Formula  Symmetry  System  Method  E$_{f}$ [eV/atom]  experimental value
BiS$_{3}$Sb  R3m, no. 160  -  r²SCAN+D3(BJ)  -0.38  -
MgO$_{6}$V$_{2}$  Fm$\bar{3}$m, no. 225  -  DFT-r2SCAN  -2.32  MgO6V2 (C2/m): formation enthalpy = -2200 kJ/mol (298 K, Kubaschewski's thermochemical tables)
Au2Ag  P63/mmc  -  DFT-PBEsol  0.03  -
Fe2CrO4  Imma  -  DFT-r2SCAN  -1.90  -
ordered Hf$_{0.5}$Zr$_{0.5}$Se$_{1.5}$Te$_{0.5}$  P2$_{1}$/m, no. 11  -  PBE+D3(BJ)  -1.21  -
C$_{3}$Si$_{3}$Sn$_{2}$Ti$_{2}$  R3m, no. 160  -  PET-OMat-S (machine-learned potential)  0.29  -
SSb$_{6}$Se$_{4}$Te$_{4}$  -  two-dimensional (2D) nanosheet  PET-OMat-S+D3(BJ) (machine-learned potential)  -0.16  -
As$_{2}$Co$_{2}$Eu  I4/mmm, no. 139  -  DFT-PBE  -0.68  -